- RuTiCN (P63mc), at 4 GPa: DFT (r2SCAN) a 2.943 Å, unit-cell edge length c 11.07 Å, mass density 6.999 g/cc, mean nearest-neighbor separation 1.990 Å, minimum first-shell distance around C 2.023 Å, maximum first-shell C–neighbour separation r_max 2.310 Å
- Co₂GeSi (P2₁): DFT-PBEsol (remark: doubtful: it includes the strain energy of another functional's geometry) heat of formation -0.48 eV/atom
- GeSi₅C₆ (P3m1), ε_[112̄0] = +3%, uniaxial: CHGNet 0.3.0 (machine-learned potential) cell volume per atom 10.8 Å^3/atom
- AlTaO₄ (aluminum tantalum oxide) (I4₁/a): DFT-PBE heat of formation -2.84 eV/atom
- TiSe (titanium selenide) (P6₃/mmc): SevenNet-l3i5 (machine-learned potential) (remark: without LO-TO splitting) maximum zone-center phonon frequency (no LO-TO splitting) 204 cm^-1
- Ga₆AlAs₆Sb (Cm): DFT-PBE calculated direct gap Eg,dir 0.295 eV
- HfZrO4 (Pmmn), +1% uniaxial strain along [100]: DFT-PBE cell volume per atom 11.4 Å^3/atom
- AuTeI (P2₁/c), (010) in-plane biaxial strain of +1.5%: PBE+D3(BJ) a 7.149 Å, b-axis length 7.422 Å, unit-cell edge length c 7.533 Å, mass density 7.790 g/cc, mean nearest-neighbor separation 2.683 Å, minimum first-shell distance around Te 2.670 Å; vs observed: AuTeI (P21/c): a = 7.313, b = 7.624, c = 7.255 Å (crystal structure determination, on the paper's own axes)